ordered Hf$_{0.5}$Zr$_{0.5}$Se$_{2}$ [P2/m, no. 10] by hybrid DFT (HSE06) => theoretical band-gap energy 0.73 eV
Li2CrO4 [Cmcm] by DFT (PBEsol) => theoretical band-gap energy 2.41 eV
YAlO$_{3}$ [R$\bar{3}$c, no. 167], (11$\bar{2}$0)-oriented surface, 10.6 Å thick by HSEsol => theoretical band-gap energy 5.50 eV
Sc4InGaAl2O12 [R3] by hybrid DFT (HSE06) => theoretical band-gap energy 5.40 eV
1T-SnSe2 [P-3m1], sheet, 2 layers by RPBE => theoretical band-gap energy 0.74 eV [expt.: bulk SnSe2 (CdI2 type (C6), P-3m1): band gap 1.0 eV (indirect)]
Mo$_{2}$P$_{2}$O [R$\bar{3}$m, no. 166], (0001)-oriented surface, 6.2 Å thick by DFT (r2SCAN) => theoretical band-gap energy 0.00 eV
CaI$_{2}$ [Pnnm, no. 58], (001)-oriented surface, 9.1 Å thick by HSE06@PBE => theoretical band-gap energy 4.80 eV [expt.: bulk CaI2 (P-3m1): band gap 6.0 eV]
Cs2HfCl6 [Fm-3m], (111) surface, 17.8 Å film by DFT (PBEsol) => theoretical band-gap energy 4.14 eV [expt.: bulk Cs2HfCl6 (Fm-3m): optical gap 5.6 eV (powder, photoluminescence excitation maximum of the intrinsic 375 nm emission)]